Calculated properties

PBE+D3(BJ) run on NbW3Se8 [Imm2], at 6 GPa finished: lattice constant a = 3.255 Å, b = 24.17 Å, c-axis length = 5.640 Å, ρ = 9.554 g/cm^3, average nearest-neighbor distance ⟨d_NN⟩ = 2.521 Å, minimum first-shell distance around Se = 2.516 Å
PBE run on Sr2HfTiO6 [Fm-3m] finished: lattice constant a = 8.076 Å, ρ = 6.275 g/cm^3, average nearest-neighbor distance ⟨d_NN⟩ = 2.157 Å
PBE run on ordered Ge2.5Sn0.5N4 [Pm] finished: lattice constant a = 8.198 Å, b = 3.170 Å, c-axis length = 8.284 Å, ρ = 5.252 g/cm^3, average nearest-neighbor distance ⟨d_NN⟩ = 1.867 Å, interaxial angle β in the conventional cell = 119.3 deg
PBEsol run on Al2NP [R3m] finished: lattice constant a = 3.447 Å, c-axis length = 17.43 Å, ρ = 2.749 g/cm^3, average nearest-neighbor distance ⟨d_NN⟩ = 2.027 Å, minimum first-shell distance around P = 2.252 Å, distance from P to its farthest first-shell neighbor = 2.343 Å
PBEsol run on Ag3Cu3Sn2 [Pmm2] finished: lattice constant a = 4.485 Å, b = 5.804 Å, c-axis length = 4.958 Å, ρ = 9.669 g/cm^3, average nearest-neighbor distance ⟨d_NN⟩ = 2.730 Å, minimum first-shell distance around Ag = 2.720 Å
PBE run on BaCd2P2 [P-3m1] finished: lattice constant a = 4.451 Å, c-axis length = 7.600 Å, ρ = 5.401 g/cm^3, average nearest-neighbor distance ⟨d_NN⟩ = 2.804 Å, minimum first-shell distance around Ba = 3.265 Å, distance from Ba to its farthest first-shell neighbor = 3.265 Å; vs experiment: a = 4.402 Å (powder, Guinier X-ray diffraction)
PBEsol run on gamma-Zn3P2O8 [P21/c] finished: lattice constant a = 5.050 Å, b = 8.419 Å, c-axis length = 8.695 Å, ρ = 3.998 g/cm^3, average nearest-neighbor distance ⟨d_NN⟩ = 1.648 Å, interaxial angle β in the conventional cell = 119.8 deg; vs experiment: Zn3P2O8 (phase not stated): density 3.83 g/cm³
PBEsol run on Co2NiSi6 [Immm] finished: lattice constant a = 3.760 Å, b = 5.334 Å, c-axis length = 11.30 Å, ρ = 5.058 g/cm^3, average nearest-neighbor distance ⟨d_NN⟩ = 2.298 Å
PBE run on Ag3Sb [Pmmn], +2% biaxial strain in the (010) plane finished: lattice constant a = 4.999 Å, b = 5.910 Å, c-axis length = 5.494 Å, ρ = 9.113 g/cm^3, average nearest-neighbor distance ⟨d_NN⟩ = 2.946 Å, minimum first-shell distance around Sb = 2.956 Å; vs experiment: Ag3Sb (Pmmn): a = 4.85, b = 5.99, c = 5.24 Å (diffraction, on the paper's own axes); unstrained Ag3Sb (dyscrasite): density 9.74 g/cm³ (given as specific gravity)
PBE run on ErMn10P2 [Immm] finished: lattice constant a = 4.644 Å, b = 8.001 Å, c-axis length = 8.411 Å
PBEsol run on LiPdGa2 [Fm-3m] finished: lattice constant a = 6.094 Å, ρ = 7.418 g/cm^3, average nearest-neighbor distance ⟨d_NN⟩ = 2.639 Å; vs experiment: a = 6.055 Å (diffraction)
PBE run on alpha-NiS [P63/mmc] finished: lattice constant a = 3.449 Å, c-axis length = 5.192 Å, ρ = 5.634 g/cm^3, average nearest-neighbor distance ⟨d_NN⟩ = 2.377 Å, minimum first-shell distance around Ni = 2.377 Å, distance from Ni to its farthest first-shell neighbor = 2.596 Å; vs experiment: a = 9.616 Å (hexagonal), density 5.5 g/cm³ (NiAs type)
r2SCAN run on Pb2ZrTaO6 [P4/mmm], at 12 GPa finished: lattice constant a = 5.710 Å, c-axis length = 4.032 Å, ρ = 9.885 g/cm^3, average nearest-neighbor distance ⟨d_NN⟩ = 2.159 Å, minimum first-shell distance around Ta = 1.967 Å, distance from Ta to its farthest first-shell neighbor = 2.016 Å
PBE run on Cs3TiF7 [P4/mbm] finished: lattice constant a = 8.664 Å, c-axis length = 6.361 Å, ρ = 4.031 g/cm^3, average nearest-neighbor distance ⟨d_NN⟩ = 2.329 Å, minimum first-shell distance around Ti = 1.890 Å, distance from Ti to its farthest first-shell neighbor = 1.891 Å; vs experiment: a = 8.473, c = 6.313 Å (diffraction)
r2SCAN run on Mg2YSbO2 [I4/mmm], at 4 GPa finished: lattice constant a = 4.083 Å, c-axis length = 11.37 Å, ρ = 5.102 g/cm^3, average nearest-neighbor distance ⟨d_NN⟩ = 2.273 Å, average of the 2 shortest interatomic distances from the Y site = 2.323 Å
PBE+D3(BJ) run on KI3 [I4/mmm] finished: lattice constant a = 4.663 Å, c-axis length = 14.56 Å, ρ = 4.405 g/cm^3, average nearest-neighbor distance ⟨d_NN⟩ = 3.297 Å
PBE run on Fe8Co7Ni [P4/mmm] finished: lattice constant a = 2.847 Å, c-axis length = 22.64 Å, ρ = 8.307 g/cm^3, average nearest-neighbor distance ⟨d_NN⟩ = 2.458 Å, minimum first-shell distance around Co = 2.446 Å, distance from Co to its farthest first-shell neighbor = 2.465 Å
PBE+U run on Au2Mn2OF6 [Fd-3m] finished: lattice constant a = 10.72 Å
PBE+U run on Sr3HfMn2O9 [P-3m1] finished: lattice constant a = 5.609 Å, c-axis length = 14.00 Å
PBE+U run on Ni4PbMn3O12 [Im-3] finished: lattice constant a = 7.422 Å
r2SCAN run on tetragonal BaTiO3, +0.8% biaxial strain in the (110) plane finished: lattice constant a = 3.990 Å, ρ = 5.912 g/cm^3, average nearest-neighbor distance ⟨d_NN⟩ = 2.096 Å, out-of-plane strain ε_⊥ for the (110) orientation = -0.385 %; vs experiment: unstrained BaTiO3 (P4mm): density 6.02 g/cm³ (300 K); unstrained BaTiO3 (tetragonal perovskite, P4mm): a = 3.994, c = 4.033 Å (XRD)
PBEsol run on InAlP2 [P3m1], +2% uniaxial strain along [1-100] finished: lattice constant a = 4.063 Å, c-axis length = 19.60 Å, ρ = 3.672 g/cm^3, average nearest-neighbor distance ⟨d_NN⟩ = 2.430 Å, minimum first-shell distance around In = 2.502 Å, distance from In to its farthest first-shell neighbor = 2.548 Å
PBE run on CaFeGa [P-3m1] finished: lattice constant a = 4.571 Å, c-axis length = 13.81 Å
PBE run on hexagonal ZnSe, -3% biaxial strain in the (0001) plane finished: lattice constant a = 3.927 Å, c-axis length = 6.772 Å, ρ = 5.301 g/cm^3, average nearest-neighbor distance ⟨d_NN⟩ = 2.443 Å, minimum first-shell distance around Zn = 2.443 Å, distance from Zn to its farthest first-shell neighbor = 2.476 Å; vs experiment: unstrained ZnSe (P63mc): a = 4.003, c = 6.54 Å (single crystal); unstrained ZnSe (wurtzite, P63mc): density 5.26 g/cm³ (300 K)
PBEsol run on MgCd2ZnO4 [Pm], -0.8% biaxial strain in the (100) plane finished: lattice constant a = 5.349 Å, b = 3.380 Å, c-axis length = 6.080 Å, ρ = 5.717 g/cm^3, average nearest-neighbor distance ⟨d_NN⟩ = 2.018 Å, minimum first-shell distance around Cd = 2.176 Å
PBE run on alpha-Si3N4 [P31c] finished: lattice constant a = 7.811 Å, c-axis length = 5.661 Å, ρ = 3.115 g/cm^3, average nearest-neighbor distance ⟨d_NN⟩ = 1.739 Å, minimum first-shell distance around N = 1.733 Å, distance from N to its farthest first-shell neighbor = 1.761 Å; vs experiment: a = 7.765, c = 5.628 Å (diffraction), density 3.2 g/cm³ (α, 300 K)
PBE run on HfSiO4 [R-3m], -0.75% biaxial strain in the (0001) plane finished: lattice constant a = 5.800 Å, c-axis length = 28.64 Å, ρ = 3.231 g/cm^3, average nearest-neighbor distance ⟨d_NN⟩ = 1.703 Å, minimum first-shell distance around O = 1.621 Å, distance from O to its farthest first-shell neighbor = 1.946 Å; vs experiment: unstrained HfSiO4 (hafnon, I41/amd): density 6.976 g/cm³ (X-ray)
PBEsol run on TaVO5 [P21/m], +0.5% uniaxial strain along [100] finished: lattice constant a = 3.917 Å, b = 3.716 Å, c-axis length = 12.38 Å, ρ = 5.749 g/cm^3, average nearest-neighbor distance ⟨d_NN⟩ = 1.799 Å, minimum first-shell distance around Ta = 1.870 Å
PBE run on CsLaNF [R3m] finished: lattice constant a = 3.855 Å, c-axis length = 21.51 Å, ρ = 5.486 g/cm^3, average nearest-neighbor distance ⟨d_NN⟩ = 2.678 Å, minimum first-shell distance around La = 2.407 Å, distance from La to its farthest first-shell neighbor = 2.407 Å
r2SCAN run on Ba3Ca3GaBiO2 [P-4m2] finished: lattice constant a = 5.143 Å, c-axis length = 10.24 Å, ρ = 5.167 g/cm^3, average nearest-neighbor distance ⟨d_NN⟩ = 2.709 Å
rVV10 run on SbBN2 [C2/m], +1.2% biaxial strain in the (100) plane finished: lattice constant a = 15.91 Å, b = 2.889 Å, c-axis length = 5.059 Å, ρ = 4.657 g/cm^3, average nearest-neighbor distance ⟨d_NN⟩ = 1.634 Å, minimum first-shell distance around Sb = 2.041 Å
PBE run on rock-salt NaF [Fm-3m] finished: lattice constant a = 4.696 Å, ρ = 2.692 g/cm^3, average nearest-neighbor distance ⟨d_NN⟩ = 2.348 Å; vs experiment: a = 4.62 Å (cubic), density 2.78 g/cm³ (villiaumite)